Compound  Symmetry  System  Functional  Remark  Result  lab value
SnGeSi2O8  Cmm2  -1% biaxial strain in the (001) plane  DFT (PBEsol)  -  orientationally averaged effective hole mass (harmonic average) 1.355 m0; strain energy 2.594 meV per atom; average in-plane stress (tensile positive) -4.314 GPa  -
NbMoN2  P-3m1  +2% biaxial strain in the (10-10) plane, other dimensions held  DFT (PBE)  -  DOS within ~0.2 eV of E_F 0.408 states/eV per atom; ⟨v_F⟩ 5.810 10⁵ m/s  -
ZnO  P42/mnm  -  PET-MAD-S 1.6 (machine-learned potential)  without LO-TO splitting  highest phonon wavenumber at q = 0 (without LO–TO splitting) 587 1/cm  ZnO (P63mc): highest zone-centre phonon 552 cm⁻¹ (the silent B1 mode, at 10 K, by inelastic neutron scattering, on a single crystal)
GdTiO3  Pm-3m  -  MACE-MPA-0 (machine-learned potential)  -  longitudinal sound velocity v_l (polycrystalline) 6.609 km/s; isotropic aggregate V_S 3.200 km/s; Debye temperature (elastic) 467.5 K  -
FeGa2Se4  I-42m  -  DFT (r2SCAN)  doubtful: it includes the strain energy of another functional's geometry  ΔE_f -0.62 eV atom⁻¹  -
Ag2CuSn  Pmn21  -3.6% biaxial strain in the (001) plane, other dimensions held  DFT (PBEsol)  -  DOS within ~0.2 eV of E_F 0.240 states/eV per atom; strain energy 37.97 meV per atom; average in-plane stress (tensile positive) -10.77 GPa  -
BaSrHf2O6  P4/mmm  -  DFT (PBEsol)  -  calculated lowest direct band-gap energy E_dir 3.836 eV  -
YSi2NbO8  I-4  -0.75% biaxial strain in the (100) plane  DFT (PBE)  doubtful: differences from other cells or methods may come from unequal k-meshes, smearings or other settings  electron effective mass 4.75 m0  -